formula & space group & system & functional & remark & result & observed \\
\hline
V2Ru & - & (0001) film, about 13 Å thick ({111} on the underlying cubic axes), with Nb for the outermost V & r2SCAN & - & work function 3.39 eV & - \\
monoclinic Hg$_{4}$CdSe$_{3}$Te$_{2}$ & Cm, #8 & point defect $\mathrm{V_{Hg}}^{0}$ (site 1 of 4), 30-atom supercell, referenced to the pure elements & r2SCAN & doubtful & defect formation energy 1.90 eV & - \\
antiperovskite Ca$_{3}$GeN & - & point defect $\mathrm{Pb_{Ge}}$, site fraction 1/8 & PBEsol & - & substitution energy -0.18 eV & - \\
orthorhombic Sn$_{2}$PbS$_{2}$Se & Cmc2$_{1}$, #36 & - & LAK & - & mean electron mass 0.35 m_e & - \\
tetragonal Co$_{2}$RhFe & I-4m2, #119 & (100) facet, slab thickness = 7.2 Å & r2SCAN & - & surface energy 2.33 J/m2 & - \\
tetragonal ScYTe & P4/nmm, #129 & - & r2SCAN & - & lattice constant a 4.244 Å; lattice constant c 8.356 Å & - \\
WFeBa$_{2}$O$_{6}$ double perovskite & Fm-3m, #225 & - & r2SCAN & - & density of states within about 0.4 eV of the Fermi level 0.252 states/eV per atom; spin polarisation near the Fermi level -99.76 %; largest spin moment on one atom 3.761 μB & WFeBa2O6 (I4/m): ordered moment = 3.49 μB (for Fe, 10 K, neutron powder diffraction) \\
orthorhombic ZnAg$_{2}$Sr$_{5}$ & Fmmm, #69 & point defect $\mathrm{K_{Sr}}$ (9-fold site), site fraction 1/20 & PBEsol & - & density of states within about 0.4 eV of the Fermi level 0.755 states/eV per atom & - \\
Mg4GaSn & - & (101) film, about 11 Å thick ({111} on the underlying cubic axes), with Cd for the outermost Mg & PBEsol & - & mean distance to the nearest neighbour 2.759 Å; height between the outermost atoms 8.682 Å; distance from a replaced site to the nearest atom of the rest of the film 2.664 Å & - \\
rhombohedral WLiNaO$_{4}$ & R3, #146 & - & MACE-MPA-0 (machine-learned potential) & - & shear modulus (Hill average) 7.80 GPa; Young's modulus (Hill average) 21.70 GPa; highest zone-centre vibration of the computed cell 889.8 cm⁻¹; energy of mixing from Li2WO4 and Na2WO4 in the R-3 structure 3.660 meV/atom; Poisson's ratio (Hill average) 0.392; longitudinal speed of sound in a polycrystal 3.338 km/s & - \\
cubic Ir$_{4}$YCa & F-43m, #216 & point defect $\mathrm{Lu_{Y}}$, site fraction 1/4 & r²SCAN+SOC & - & density of states within about 0.4 eV of the Fermi level 0.766 states/eV per atom & - \\
palmierite-type strontium orthovanadate & - & point defect $\mathrm{Lu_{Sr}}$ (10-fold site), site fraction 1/6 & r²SCAN+D3(BJ)-ATM & - & substitution energy 1.04 eV & - \\
cubic nickel germanate & Fd-3m, #227 & substitutional vanadium on the germanium site, site fraction 1/4 & r2SCAN & - & lattice constant a 8.232 Å; mean distance from the doped site to its 4 nearest neighbours 1.821 Å; change in volume per atom 0.379 % & - \\
orthorhombic Ti$_{2}$HfSb & Cmcm, #63 & - & r2SCAN & - & volume 19.5 Å³/atom & - \\
MoN & P63/mmc & - & PBEsol+DMFT & - & largest lasting moment of a d shell in the paramagnet 0.095 μB; largest instantaneous moment of a d shell 1.669 μB & - \\
TiSnGe2O8 & Immm, No. 71 & - & rigid-ion Morse (force field) & - & volume 10.3 Å³/atom & - \\